When CaB2SnO6 (R-3) is calculated with HSE06@PBE, the theoretical minimum direct band gap is 5.805 eV.

We ran DFT (PBEsol) on TiZrO4 (Pmmn) and found that its theoretical minimum direct band gap is 2.293 eV. When TiZrO4 (alloy, Pbcn) is measured, the band gap is 3.65 eV (diffuse reflectance at room temperature).

When K3NaCr2O8 (P-3m1) is calculated with hybrid DFT (HSE06), the theoretical minimum direct band gap is 4.425 eV.

We ran HSE06@PBE on CdZnGe2O6 (R3) and found that its theoretical minimum direct band gap is 3.356 eV.

We ran HSE06+D3(BJ) on Mg4As2O9 (P-3c1) (ε_biax = -3.6% in the (0001) plane, all other strains zero) and found that its theoretical minimum direct band gap is 5.525 eV.

When BeZn3S4 (P3m1) (+2% biaxial strain parallel to (11-20)) is calculated with SCAN, the theoretical minimum direct band gap is 2.847 eV.

We ran GW (G0W0 from PBE) on Al2InN3 (P-3m1) and found that its theoretical minimum direct band gap is 3.727 eV.

We ran hybrid DFT (HSE06) on zinc-blende GaN (lattice parameters set to AlN values) and found that its theoretical minimum direct band gap is 3.468 eV. In experiments on unstrained GaN (zincblende, F-43m), the band gap is 3.27 eV (direct).

We ran DFT (r2SCAN) on ordered CdSe0.5Te0.5 (Pmn21) and found that its theoretical minimum direct band gap is 0.824 eV.

When α-cristobalite SiO2 (P41212) (uniaxial strain ε = -1% along [001]) is calculated with HSE06@PBE, the theoretical minimum direct band gap is 7.423 eV. In the lab, unstrained SiO2 (P42/mnm) shows an optical gap of 8.75 eV (single crystal, 290 K, optical absorption threshold).

We ran DFT (PBE) on Mg3ScGaO6 (R3m) and found that its theoretical minimum direct band gap is 2.461 eV.

We ran HSE06@PBE on defect chalcopyrite ZnGa2S4 (uniaxial strain ε = -0.5% along [100]) and found that its theoretical minimum direct band gap is 3.462 eV.

We ran hybrid DFT (HSE06) on PbBr2 (Cmce) (remark: doubtful: a label or description may not fit the structure that was computed) and found that its theoretical minimum direct band gap is 3.457 eV. In the lab, PbBr2 (Pnma) shows an optical gap of 3.93 eV (8 K, two-photon excitation spectroscopy).

When wurtzite CdTe is calculated with DFT (PBE), the theoretical minimum direct band gap is 0.611 eV. As measured, CdTe (P63mc) has a band gap of 1.47 eV (film, UV-Vis absorption).

We ran hybrid DFT (HSE06) on NaCl-type TlBr and found that its theoretical minimum direct band gap is 2.871 eV. As measured, TlBr (Pm-3m) has a smallest direct gap of 3.02 eV.

We ran DFT (PBEsol) on GeZrO4 (P-4m2) (lattice parameters set to HfZrO4 values) and found that its theoretical minimum direct band gap is 0.287 eV.

When HfSSe (P2/m) (+2.25% biaxial strain parallel to (100)) is calculated with hybrid DFT (HSE06), the theoretical minimum direct band gap is 1.476 eV.

When ordered MoSe1.25Te0.75 (P3m1) is calculated with HSE06@PBE, the theoretical minimum direct band gap is 1.476 eV.

When ZrSi3O8 (P-4m2) is calculated with DFT (PBEsol), the theoretical minimum direct band gap is 4.791 eV.

When TaNbO5 (Pmm2) is calculated with DFT (LDA), the theoretical minimum direct band gap is 2.584 eV.

When ordered Mg0.6Cd0.4O (Immm) (+2% biaxial strain parallel to (001)) is calculated with DFT (PBE), the theoretical minimum direct band gap is 1.895 eV.

When BaPbTi2O6 (Fm-3m) is calculated with DFT (PBEsol), the theoretical minimum direct band gap is 1.895 eV.

We ran PW91 on cubic CsPbBr3 and found that its theoretical minimum direct band gap is 1.717 eV.

We ran revPBE on Mg3CdZn2Te6 (P3m1) and found that its theoretical minimum direct band gap is 1.175 eV.

We ran PBE0@PBE on GaBNP (P3m1) and found that its theoretical minimum direct band gap is 1.911 eV.

When MgScGaSnN4 (Pm) (+3.6% biaxial strain in the (100) plane) is calculated with DFT (PBE), the theoretical minimum direct band gap is 0.969 eV.

When hexagonal diamond Si (P63/mmc) (+2.4% [0001] uniaxial strain, lateral dimensions fixed) is calculated with hybrid DFT (HSE06), the theoretical minimum direct band gap is 1.900 eV. Measurements on unstrained Si (phase not stated) find a smallest direct gap of 3.4 eV (4 K).

When Sr2SnTiO6 (Pmm2) is calculated with DFT (r2SCAN), the theoretical minimum direct band gap is 3.288 eV.

When ScYAl2O6 (R32) (at 4.5 GPa) is calculated with DFT (PBEsol), the theoretical minimum direct band gap is 4.149 eV.

We ran HSE06@PBE on Mg4CBr4 (I4/mmm) and found that its theoretical minimum direct band gap is 1.784 eV.

When antifluorite K2S is calculated with rSCAN, the theoretical minimum direct band gap is 2.800 eV.

We ran GW (G0W0 from PBE) on ordered In0.5Ga0.5S (P-6m2) and found that its theoretical minimum direct band gap is 1.933 eV.